DFT results

formula & symmetry & case & theory & remark & result & experimental value \\
\hline
ZnCdK2F6 & Fm-3m & - & HSE06 hybrid DFT & - & effective mass of electrons 0.47 m_e & - \\
Mo2Ti2SSe7 & P3m1 & - & SCAN & doubtful: it includes the strain energy of another functional's geometry & ΔEf -0.91 eV per atom & - \\
HgZn3Mg6S2Te8 & Cm & (100) in-plane biaxial strain of +2%, no out-of-plane cell relaxation & HSE06 hybrid DFT & - & calculated Eg^dir 1.691 eV; E_strain 4.564 meV per atom; ⟨σ∥⟩ (tension positive) 1.159 GPa & - \\
Zn2SSe & Cm & - & DFT (PBEsol) & - & effective mass of electrons 0.13 m_e & - \\
ZnCd5S2Te4 & Cm & - & PET-OMat-S (machine-learned potential) & without LO-TO splitting & maximum zone-center phonon frequency (no LO-TO splitting) 267 cm^-1 & - \\
IrMn3 & Pm-3m & - & r2SCAN meta-GGA & - & avg. Fermi velocity vF 3.056 10⁵ m/s; spin polarisation near the Fermi level -24.49 %; maximum local spin moment 3.972 μ_B & ordered moment = 2.6 μB (L12 (AuCu3 type), for Mn) \\
Co3ZrGe2Si2 & Pm & - & MACE-MPA-0 (machine-learned potential) & - & ΔEf -0.33 eV per atom & - \\
CsIF6 & R-3m & - & r2SCAN meta-GGA & doubtful & effective mass of electrons 2.21 m_e & - \\
NiPt3Ge4 & Pm & - & DFT (PBEsol) & - & Debye temperature from elastic constants 302.0 K & - \\
Cd3STe2 & Imm2 & -3% biaxial strain in the (001) plane & DFT-LDA & - & E_strain 8.324 meV per atom; ⟨σ∥⟩ (tension positive) -1.505 GPa & - \\
PbTa2 & I4/mmm & - & AM05 & - & lowest q = 0 optical phonon frequency ν_opt (minus sign if imaginary) 119.9 cm^-1 & - \\
Hf3Ba4Te10 & I4/mmm & - & PET-MAD-S 1.6 (machine-learned potential) & - & cell volume per atom 36.6 Å3/atom & - \\
Y2ScAlO6 & R-3 & - & G0W0+BSE & - & ground-state direct-exciton binding energy 0.685 eV; power reflection coefficient at 589 nm 11.21 %; index of refraction at 589 nm 2.006 & - \\
SnAg2Mn & Fm-3m & - & DFT (PBEsol) & - & electronic DOS in a window of about ±0.2 eV centered on the Fermi energy 0.338 states/eV per atom; avg. Fermi velocity vF 7.034 10⁵ m/s; spin polarisation near the Fermi level -36.02 %; second-order elastic constant C11 90.49 GPa; second-order elastic constant C12 100.1 GPa; second-order elastic constant C44 48.86 GPa & - \\
WB2 & R-3m & - & HSE06 hybrid DFT & - & ΔEf -0.35 eV per atom & - \\
Sn4CGe3 & P3m1 & - & HSE06 hybrid DFT & - & ΔEf 0.48 eV per atom & - \\
Al2Pt2Lu & P4/nmm & - & SevenNet-0 (machine-learned potential) & without LO-TO splitting & maximum zone-center phonon frequency (no LO-TO splitting) 371 cm^-1 & - \\
AlInZnZr & Pmmm & - & DFT (PBEsol) & - & ΔEf -0.39 eV per atom & - \\
C2H6Br5SeTa & Cmc2_1 & under biaxial strain of +0.8% in the (100) plane & rVV10 & - & hole eff. mass (directional harmonic avg.) 2.289 m_e; E_strain 0.193 meV per atom; ⟨σ∥⟩ (tension positive) 0.202 GPa & - \\
Li2InNiF8 & Cmmm & at 6 GPa & HSE06 hybrid DFT & - & cell volume per atom 10.4 Å3/atom & - \\
Ca3Ni8In & R3m & - & PET-OMat-S (machine-learned potential) & - & Hill-averaged shear modulus GH 46.49 GPa; VRH-averaged elastic modulus E 121.0 GPa; second-order elastic constant C11 167.3 GPa; second-order elastic constant C12 72.08 GPa; second-order elastic constant C13 65.21 GPa; second-order elastic constant C33 176.1 GPa & - \\
Ga2Al2S5Se & C2 & (001) in-plane biaxial strain of +1.5%, no out-of-plane cell relaxation & r2SCAN meta-GGA & doubtful: two programs disagree under PBEsol & E_strain 5.766 meV per atom & - \\
MoTiBa2O6 & Fm-3m & - & PBEsol+DMFT & - & largest lasting magnetic moment of any d shell in the paramagnetic regime 1.364 μ_B; largest unscreened (instantaneous) d-shell local moment 2.002 μ_B; QP mass enhancement 2.548 & - \\
RhCoMnTa & I-4m2 & - & TM & - & net spin moment 0.00 μB per atom & - \\
Ti2Ru2Co2ZnAl & P-4m2 & - & r2SCAN meta-GGA & - & electronic DOS in a window of about ±0.2 eV centered on the Fermi energy 0.658 states/eV per atom; Hill-averaged shear modulus GH 96.37 GPa; VRH-averaged elastic modulus E 250.8 GPa; second-order elastic constant C11 340.1 GPa; second-order elastic constant C12 139.6 GPa; second-order elastic constant C13 150.1 GPa & - \\
SnFe3 & P6_3/mmc & - & HSE06 hybrid DFT & - & net spin moment 2.19 μB per atom & net moment = 1.7 μB/atom (at 2 K, by SQUID magnetometry, on a single crystal) \\
MnGe & P6/mmm & nonmagnetic calculation & HSE12s & - & electronic DOS in a window of about ±0.4 eV centered on the Fermi energy 0.529 states/eV per atom; ΔE vs. FM start 2702 meV per Mn atom & - \\
Ru4Co2PdNi & Amm2 & - & PET-OMat-S (machine-learned potential) & - & Hill-averaged shear modulus GH 104.0 GPa; VRH-averaged elastic modulus E 270.9 GPa; Poisson's ratio (Voigt–Reuss–Hill average) 0.302; polycrystalline longitudinal elastic wave velocity vl 5.760 km/s; polycrystalline transverse sound velocity 3.066 km/s; Debye temperature from elastic constants 434.9 K & - \\
ilmenite NiTiO3 & R-3 & +1% uniaxial strain along [0001] & vdW-DF2 & - & net spin moment 0.40 μB per atom & unstrained NiTiO3 (R-3): saturation moment per atom = 0.446 μB (in a saturating field, 1.5 K, pulsed-field magnetisation) \\
MgCaPF & P4/nmm & - & r2SCAN+rVV10 & - & effective mass of electrons 0.41 m_e & - \\
N3I & Cmc2_1 & at a pressure of 4 GPa & DFT-LDA & - & cell volume per atom 15.6 Å3/atom & - \\
Ga2GeN & P6_3/mmc & at a pressure of 6 GPa & DFT-LDA & - & electronic DOS in a window of about ±0.2 eV centered on the Fermi energy 0.336 states/eV per atom & - \\